Simulation summary

Formula & Space group & Method & Remark & Result & expt. \\
\hline
Lu2O3 & Ia-3 & BLYP & - & lattice constant a 10.540 Å & a = 10.39 Å (D5_3 (bixbyite type), diffraction) \\
α-FeP₄ & - & optB88-vdW & - & lattice constant a 4.650 Å; b 13.766 Å; c 7.052 Å; interaxial angle β 101.59 ° & - \\
IrGe & Pnma & HSEsol & - & lattice constant a 5.565 Å; b 3.443 Å; c 6.290 Å & a = 5.611, b = 3.49, c = 6.281 Å (diffraction, on the paper's own axes) \\
ferberite (FeWO₄) & P2/c & r²SCAN+D3 & D3 may have made this false & lattice constant a 4.684 Å; b 5.695 Å; c 4.943 Å; interaxial angle β 89.45 ° & a = 4.742, b = 5.716, c = 4.971 Å (single crystal, 300 K, single-crystal XRD, on the paper's own axes) \\